Compound & Space group & observed & Theory & Remark & Result \\
\hline
CsNiAuF$_{6}$ & I$\bar{4}$m2 & - & a learned potential, which relaxed it where DFT didn't & - & volume, as a learned potential alone relaxes it 17.49 Å³ per atom; formation energy, as a learned potential alone relaxes it -1.810 eV per atom; energy above rivals, as a learned potential alone relaxes it 185 meV per atom \\
NbCoH3 & Cmcm & - & DFT (r2SCAN) & - & magnetic moment 0.0 μB per atom \\
K$_{3}$FeTe$_{2}$O$_{9}$ & P$\bar{1}$ & - & DFT (r2SCAN) & the magnetic order is undecided & magnetic moment 0.0 μB per atom \\
Na$_{3}$AuSe$_{2}$ & R$\bar{3}$c & - & HSEsol & - & formation energy -1.0 eV per atom \\
Li3Fe2O5 & C2/m & - & r²SCAN+U & the magnetic order is undecided & magnetic moment 0.9 μB per atom \\
KLiCd$_{2}$BiSb & Amm2 & - & DFT (r2SCAN) & - & calculated band gap 0.1 eV \\
K$_{3}$PO$_{4}$ (tripotassium phosphate) & I$\bar{4}$2m & - & DFT (r2SCAN) & - & volume 17 Å³ per atom \\
BaLaFe$_{2}$ON$_{3}$ & C2/m & - & DFT (r2SCAN) & - & density 6.16 g/cm³; cohesive energy 5.18 eV/atom \\
EuAlSi & P6$_{3}$/mmc & - & DFT (r2SCAN) & - & formation energy -0.6 eV per atom \\
Li$_{2}$RaSi$_{2}$ & I4/mmm & - & DFT (r2SCAN) & - & density 4.19 g/cm³; energy above competing phases 80 meV/atom; cohesive energy 3.06 eV/atom; states at Fermi level 0.48 per eV per atom \\
NaLiCO$_{3}$ (lithium sodium carbonate) & P$\bar{6}$ & - & hybrid DFT (HSE06) & - & magnetic moment 0.0 μB per atom \\
Mn$_{4}$Ni$_{3}$Cu$_{3}$Si$_{2}$ & Amm2 & - & DFT (r2SCAN) & - & density 7.22 g/cm³; energy above competing phases 3 meV/atom; cohesive energy 4.32 eV/atom; states at Fermi level 0.29 per eV per atom \\
LuCo2Be3 & P6/mmm & - & DFT (r2SCAN) & - & largest atomic moment 1.01 μB; magnetisation 0.00 T; size of the spin polarisation at Fermi level 0.0 %; lead of parallel spins over the best other order -17 meV per magnetic atom \\
LaScIrO$_{6}$ & C2/m & - & DFT (r2SCAN) & - & magnetic moment 0.0 μB per atom \\
Hg$_{2}$RhTaO$_{6}$ & R32 & - & DFT (r2SCAN) & - & volume 12 Å³ per atom \\
Cs$_{2}$AgVS$_{4}$ & Fddd & - & r²SCAN+rVV10 & - & bulk modulus 20 GPa \\
BiIrF$_{6}$ & R$\bar{3}$ & - & DFT (r2SCAN) & - & density 7.16 g/cm³; cohesive energy 3.85 eV/atom \\
NaAg3O2 & Ibam & - & DFT (r2SCAN) & - & formation energy -0.6 eV per atom \\
MgNi$_{11}$ & C2/m & - & DFT (r2SCAN) & - & largest atomic moment 0.82 μB; magnetisation 0.64 T; size of the spin polarisation at Fermi level 68 %; lead of parallel spins over the best other order 89 meV per magnetic atom \\
Fe$_{2}$GeO$_{4}$F & C2/c & - & a learned potential, which relaxed it where DFT didn't & - & volume, as a learned potential alone relaxes it 12.27 Å³ per atom; formation energy, as a learned potential alone relaxes it -1.895 eV per atom; energy above rivals, as a learned potential alone relaxes it 9 meV per atom \\
Sc$_{4}$NiPt & P2$_{1}$/m & - & DFT (r2SCAN) & - & density 6.15 g/cm³; energy above competing phases 4 meV/atom; cohesive energy 5.10 eV/atom; states at Fermi level 0.98 per eV per atom \\
MnSe (manganese selenide) & Pa$\bar{3}$ & MnSe (P63mc): volume 24.70 Å³/atom (diffraction) & DFT (r2SCAN) & - & volume 23 Å³ per atom \\
SrY$_{2}$TiO$_{6}$ & P2$_{1}$ & - & hybrid DFT (HSE06) & - & calculated band gap 5.0 eV \\
Fe2Co2B3P & P21/m & - & DFT (r2SCAN) & - & largest atomic moment 1.74 μB; magnetisation 0.00 T; size of the spin polarisation at Fermi level 0.0 %; lead of parallel spins over the best other order -52 meV per magnetic atom \\
Cs$_{2}$LuInCl$_{6}$ & Fm$\bar{3}$m & - & DFT (r2SCAN) & - & magnetic moment 0.0 μB per atom \\
KAs$_{2}$ & C2/m & - & r²SCAN+rVV10 & - & magnetic moment 0.0 μB per atom \\
MgZrNiZn & F-43m & - & r²SCAN+rVV10 & - & magnetic moment 0.0 μB per atom \\
LiTa2O5(OH) & P1 & - & r²SCAN+rVV10 & - & density 7.36 g/cm³; energy above competing phases 18 meV/atom; cohesive energy 6.51 eV/atom \\
NaVBr$_{3}$ & R32 & - & r²SCAN+rVV10 & - & formation energy -1.4 eV per atom \\
NbI$_{3}$Br & P$\bar{1}$ & - & r²SCAN+D4 & - & magnetic moment 0.0 μB per atom \\
Cs$_{2}$PtTe & P$\bar{3}$m1 & - & r²SCAN+rVV10 & - & magnetic moment 0.0 μB per atom \\
NaHF(BF4) & Pc & - & DFT (r2SCAN) & - & density 2.40 g/cm³; energy above competing phases 20 meV/atom; cohesive energy 4.53 eV/atom \\